First-principles data

monoclinic InAlO3 in Cm by HSE06@PBE => theoretical E_gap 3.62 eV
orthorhombic RuIrCu6Al8 in Cmmm, +1% uniaxial strain along [100] by revPBE => theoretical E_gap 0.00 eV
Pb6SeS2Te3 in P31m, on the lattice of Hg6SeS2Te3 by HSEsol => theoretical E_gap 0.00 eV
rhombohedral ordered In0.5Al0.5P in R3m, at 8 GPa by PBE => theoretical E_gap 1.23 eV; vs experiment: In0.5Al0.5P (zincblende random alloy, F-43m): smallest direct gap 2.6 eV (film, low-temperature optical absorption)
orthorhombic ordered Zr0.25Ti0.75Se2 in C222 by r2SCAN => theoretical E_gap 0.00 eV
BiBr3 in P6322, -1.5% biaxial strain in the (0001) plane by r²SCAN+D3(BJ) => theoretical E_gap 2.23 eV
Pt10Zn3Sn3 in Amm2, +2.4% biaxial strain in the (100) plane by rev-vdW-DF2 => theoretical E_gap 0.00 eV
tetragonal In2CdSnO4 in P4mm by HSE06 (remark: doubtful: the step to a band edge, which was taken from another method's bands, may not hold here) => theoretical E_gap 0.48 eV
Mo4SSe7 in Pm, +2.4% uniaxial strain along [100] by PBE+D3(BJ) => theoretical E_gap 0.66 eV
Al3InN4 in Pm-3m, at 6 GPa by PBE => theoretical E_gap 2.29 eV
cubic P2O3 in Fd-3m by HSE06@PBE => theoretical E_gap 5.45 eV
cubic TiNiSi in F-43m, -3.6% biaxial strain in the (110) plane by PBE => theoretical E_gap 0.58 eV
monoclinic Zr8C3N5 in C2/m, C2/m order with 29% unlike pairs by PBEsol => theoretical E_gap 0.00 eV
trigonal PtAsF in P3m1, at 2 GPa by LDA => theoretical E_gap 0.28 eV
monoclinic ordered In0.75Ga0.25Se in Pm, -3.6% uniaxial strain along [100] by HSE06@PBE => theoretical E_gap 1.18 eV
monoclinic SnSSe in C2/m by HSE06@PBE => theoretical E_gap 1.37 eV; vs experiment: SnSSe (alloy, P-3m1): band gap 1.59 eV (nanostructure, diffuse reflectance)
CsAu3Se2 in P-3m1, -2.25% biaxial strain in the (10-10) plane by GW (G0W0 from PBE) (remark: doubtful: the k-points may have missed a band edge, or a crossing of bands) => theoretical E_gap 1.87 eV
monoclinic ordered Zr0.5Ti0.5I4 in C2, -1.5% biaxial strain in the (100) plane, other dimensions held by PBE+D3(BJ) => theoretical E_gap 0.97 eV
CuMgSe2 in P-6m2 by PBE+D3(BJ) => theoretical E_gap 0.00 eV
CsCl-type RuSc by PBEsol => theoretical E_gap 0.00 eV
tetragonal BaZrO2Se in P4/mmm, at 2.5 GPa by PBEsol => theoretical E_gap 1.60 eV
antifluorite Li2Te in Fm-3m by PBE0@PBE => theoretical E_gap 3.83 eV
orthorhombic Ga2B2N3P in Pmm2, at 2 GPa by r2SCAN => theoretical E_gap 2.01 eV
Ba2TiPbO6 in Amm2, -4.5% uniaxial strain along [100] by PBE => theoretical E_gap 1.03 eV